As2 S1 Se2 (R-3m) (at p = 2 GPa) was studied in r²SCAN, where its calculated lowest direct bandgap equals 0.437 eV.
Within HSE06, In1 O6 Pb1 Sb1 Sr1 (F-43m) is found to have a calculated lowest direct bandgap of 3.221 eV.
Within HSE06, Ag2 Hg1 Se3 Si1 Te1 (Cm) (+1.5% equibiaxial strain in (010), other strain components zero) is found to have a calculated lowest direct bandgap of 0.814 eV, an energy relative to the unstrained structure of 3.904 meV per atom and an average in-plane stress (tensile positive) of 1.559 GPa.
Cl4 Li2 Mg1 (Cmmm) was studied in HSE06, where its calculated lowest direct bandgap equals 7.318 eV.
Within PBEsol0, Cl6 Cs2 Th1 (Fm-3m) is found to have a calculated lowest direct bandgap of 7.171 eV.
F6 Pt1 Tl2 (P-3m1) ([1-100] axis strained uniaxially by -1.5%) was studied in r²SCANh, where its calculated lowest direct bandgap equals 3.584 eV and its median optical transition energy equals 8.195 eV.
Within GW (G₀W₀@r²SCAN), Al3 As4 B2 Sb1 (Cm) is found to have a calculated lowest direct bandgap of 1.691 eV.
Within HSE06, Cd1 Mg1 O6 Zn4 (P3) (-1.5% equibiaxial strain in (0001)) is found to have a calculated lowest direct bandgap of 2.543 eV, an energy relative to the unstrained structure of 3.861 meV per atom and an average in-plane stress (tensile positive) of -3.170 GPa.
Ga2 Ge1 In2 Mg1 O8 (Cm) was studied in GAM, where its calculated lowest direct bandgap equals 2.214 eV.
N3 W1 Y1 (Pmc21) was studied in WC, where its calculated lowest direct bandgap equals 1.789 eV.
Pt2 Se6 Sn1 (C2/m) ([010] axis strained uniaxially by -0.5%) was studied in rev-vdW-DF2, where its calculated lowest direct bandgap equals 0.866 eV.
Within SCAN0, TlSbTe2 (R-3m) (at 3 GPa) (remark: doubtful: the run may have ended in a false, metastable or unconverged electronic or spin state) is found to have a calculated lowest direct bandgap of 0.248 eV.
Ge2 Lu2 O5 (P-3m1) was studied in HSE06, where its calculated lowest direct bandgap equals 1.571 eV and its median optical transition energy equals 6.103 eV.
Within r²SCAN+D3(BJ), Br1 In1 Se1 (P63mc) is found to have a calculated lowest direct bandgap of 2.135 eV.
Within PBE0, P (R-3m) ([0001] axis strained uniaxially by -1.2%) is found to have a calculated lowest direct bandgap of 4.715 eV. Experimentally, unstrained P (orthorhombic black phosphorus (A17), Cmce) has a band gap of 0.35 eV.
Within r²SCAN+D3(BJ), O4 Se1 Zn1 (I41/a) ([100] axis strained uniaxially by +0.75%) is found to have a calculated lowest direct bandgap of 3.026 eV.